1. thallium cobalt sulfide (TlCo3S3) [R-3, rhombohedral], no spin: DFT (r2SCAN) volume 18 Å³/atom
2. Zr3Cu2Zn [Fd-3m]: DFT (r2SCAN) volume 17 Å³/atom
3. zinc indium gallium oxide (Zn2InGaO5) [P63/mmc, hexagonal]: r2SCAN+rVV10 volume 12 Å³/atom
4. paraguanajuatite (bismuth(III) selenide): rev-vdW-DF2 volume 29 Å³/atom [observed: volume 28.38 Å³/atom (diffraction)]